{"formula": "monoclinic Ti15OsS32", "sg": "Cm, monoclinic", "xc": "HSE06", "computed band-gap energy [eV]": 0.38}
{"formula": "hexagonal Ca2PtO4", "sg": "P-62m, hexagonal", "xc": "HSE06", "computed band-gap energy [eV]": 2.93}
{"formula": "RbAgBi2O4", "sg": "C2/m", "xc": "HSE06", "computed band-gap energy [eV]": 2.90}
{"formula": "Ba4Zr3TiO12", "sg": "I4mm", "case": "start: r²SCAN", "xc": "GW (G₀W₀@r2SCAN)", "computed band-gap energy [eV]": 4.56}
{"formula": "cubic ordered GaSb0.875P0.125", "sg": "F-43m, cubic", "xc": "HSE06", "computed band-gap energy [eV]": 0.27}
{"formula": "triclinic Cs2K2Cd3O5", "sg": "P-1, triclinic", "xc": "r2SCAN", "computed band-gap energy [eV]": 1.75}
{"formula": "PbIn2S4", "sg": "Pnma", "xc": "HSE06", "computed band-gap energy [eV]": 2.16}
{"formula": "triclinic Nb2MoO8", "sg": "P1, triclinic", "xc": "G0W0 with spin-orbit coupling", "computed band-gap energy [eV]": 3.66}
{"formula": "monoclinic ordered CuGa0.5Al0.5O2", "sg": "P2/m, monoclinic", "xc": "r2SCAN", "computed band-gap energy [eV]": 1.79, "measured": "CuGa0.5Al0.5O2 (alloy, R-3m): band gap = 2.84 eV (optical absorption)"}
{"formula": "tetragonal VCrC2", "sg": "P4/mmm, tetragonal", "xc": "PBEsol", "computed band-gap energy [eV]": 0.00}
{"formula": "monoclinic SnIr2O6", "sg": "C2/m, monoclinic", "xc": "HSE06", "computed band-gap energy [eV]": 1.46}
{"formula": "monoclinic LaGd3Ta12O36", "sg": "Cm, monoclinic", "xc": "HSE06", "computed band-gap energy [eV]": 4.84}
{"formula": "cubic Ba8Sr8Ca8Mo7TeO48", "sg": "F-43m, cubic", "xc": "HSE06", "computed band-gap energy [eV]": 3.53}
{"formula": "ilmenite-type MgGeO3", "sg": "R-3, rhombohedral", "xc": "HSE06", "computed band-gap energy [eV]": 6.00, "measured": "MgGeO3 (Pbca): optical gap = 5.68 eV (polycrystal, 295 K, diffuse reflectance)"}
{"formula": "monoclinic ZrTe2Br2", "sg": "C2/m, monoclinic", "xc": "HSE06+D3", "computed band-gap energy [eV]": 0.39}
{"formula": "triclinic Cd3Ta(H2PO3)8·4H2O", "sg": "P1, triclinic", "xc": "HSE06", "computed band-gap energy [eV]": 1.44}